rev-vdW-DF2 predicts that a free-standing 2D crystal of Sn$_{2}$SSe (Amm2, #38) (1 layer) has an effective mass of electrons of 0.13 m₀.
rigid-ion Morse (force field) gives Sn$_{2}$Ca$_{2}$SiGeO$_{10}$ (C2, #5) a bulk modulus B of 115 GPa.
LDA gives a Bi atom occupying a Se lattice site ($\mathrm{Bi_{Se}}$) in WSSe (P$\bar{6}$m2, #187) (1 in 8) (remark: doubtful) a net spin magnetic moment per cell of 0.335 μ_B and a largest local magnetic moment (spin contribution) of 0.071 μ_B.
SCC-DFTB (tight binding) gives Si (I$\bar{4}$3m, #217) a calculated widest gap in the density of states around E$_{F}$ of 2.616 eV and a calculated HOMO-LUMO gap of 2.616 eV. When Si (phase not stated) is measured, the band gap is 1.12 eV (indirect, intrinsic).
GGA-PBEsol gives a neutral F vacancy in matlockite-type BaFCl (P4/nmm) (24-atom cell) a mean outward displacement of first-shell atoms from the defect site of 0.031 Å and a largest displacement magnitude among host-lattice atoms of 0.031 Å.
GGA-PBE predicts that the (001) face of monoclinic ZrO$_{2}$ (10.6 Å film) has a calculated band gap of 3.93 eV. Experiment gives bulk ZrO2 (P21/c) a band gap of 5.5 eV.
GGA-PBEsol predicts that TaC (P63mc) has a near-Fermi-level density of states (DOS, window half-width ≈ 0.4 eV) of 0.367 states/eV per atom.
HSE06@PBE predicts that Ca$_{2}$SrF$_{6}$ (P$\bar{3}$m1, #164) has a calculated lowest direct band-gap energy E$_{dir}$ of 9.473 eV.
GGA-PBE gives a neutral Sb vacancy (site 3 of 3) in In4AsSb3 (R3m) (32-atom cell, from the pure elements) a formation enthalpy of 2.01 eV.
r²SCAN+D3(BJ) predicts that GeSeS (I2$_{1}$2$_{1}$2$_{1}$, #24) (remark: doubtful: it includes the strain energy of another functional's geometry) has a ΔH$_{f}$ of -0.38 eV/atom.
HSE06@PBE predicts that a neutral N interstitial in GeSi5N8 (R-3m) (28-atom cell) has a calculated widest gap in the density of states around E$_{F}$ of 1.854 eV, a calculated HOMO-LUMO gap of 1.854 eV, a net spin magnetic moment per cell of 1 μ_B and a largest local magnetic moment (spin contribution) of 0.248 μ_B.
r²SCAN predicts that O substituting for N (site 6 of 6) in Hf2TiNb3N6 (P3m1) (4.17% O) has a near-Fermi-level density of states (DOS, window half-width ≈ 0.4 eV) of 0.305 states/eV per atom.